PbHfO3 (space group R3c) was studied in HSE06, where its computed least direct gap equals 4.08 eV. Measurements on PbHfO3 (perovskite, Pbam) find a band gap of 3.4 eV (optical measurement).

Within HSE06, Ga$_4$Zn$_3$Tl$_2$S$_{12}$ (space group I$\bar{4}$) is found to have a computed least direct gap of 2.32 eV.

Within HSE06, MoPbO$_4$ (space group P2$_1$3) is found to have a computed least direct gap of 5.14 eV.

Within r2SCAN, PdSr$_2$KH$_5$ (space group I4/mcm) is found to have a computed least direct gap of 1.93 eV.

Pb$_2$TlO$_2$Br (space group P2$_1$/m) was studied in HSE06+D3, where its computed least direct gap equals 2.60 eV, its density equals 8.55 g/cm³ and its energy above competing phases equals 60 meV/atom.

BeCu$_2$SiS$_4$ (space group Pnma) was studied in HSE06, where its computed least direct gap equals 2.78 eV.

Zn$_4$CdCl$_{10}$ (space group C2/m) was studied in r²SCAN+rVV10, where its computed least direct gap equals 3.95 eV.

Within HSE06, Ag$_2$Ba$_2$O$_3$ (space group C2/m) is found to have a computed least direct gap of 3.48 eV.

Within HSE06, LiCN (space group Pnma) is found to have a computed least direct gap of 6.82 eV.

NaK$_2$Sb (space group P6$_3$/mmc) was studied in HSE06, where its computed least direct gap equals 0.95 eV.

Within HSE06+D3, HgBrCl (space group Pmmn) is found to have a computed least direct gap of 2.54 eV, a density of 5.89 g/cm³ and an energy above competing phases of 43 meV/atom. When HgBrCl (phase not stated) is measured, the density is 5.72 g/cm³.

RbGeBr$_3$ (space group Cc) was studied in HSE06, where its computed least direct gap equals 2.01 eV.